C18H16 (P21/c): theory against experiment

### Volume
| source | value | notes |
|---|---|---|
| expt. | 9.89 Å³/atom | 300 K, diffraction |
| expt. | 9.27 Å³/atom | 291 K, diffraction |
| expt. | 9.92 Å³/atom | 120 K, diffraction |
| expt. | 9.49 Å³/atom | 90 K, diffraction |
| r2SCAN+rVV10 | 8.59 Å³/atom | calculated |